First-principles data

- BaSr3Ag4Se6 (Cm): SevenNet-0 (machine-learned potential) transverse elastic wave velocity in the polycrystal 1.598 km s⁻¹, elastic-constant Debye temperature TD 177.8 K
- WPt2 (Immm): EAM (force field) volume 16 Å³/atom
- K2PdPt2Te4 (Fmmm): DFT-r2SCAN hole effective mass (harmonic mean over directions) 0.534 mₑ
- BaSiF6 (R-3m): r2SCAN+SOC volume 13 Å³/atom [observed: volume 13.08 Å³/atom (diffraction)]
- HgSc2Se4 (P-42m): DFT-r2SCAN volume 30 Å³/atom
- CsRbS (P4_2/mmc): DFT-r2SCAN hole effective mass (harmonic mean over directions) 2.157 mₑ
- Ti2Mo2C3 (C2/m): AM05 DOS near EF (about ±0.2 eV) 0.363 states/eV per atom
- MnAu5 (P-62m): DFT-PBEsol net magnetization 0.7 μB/atom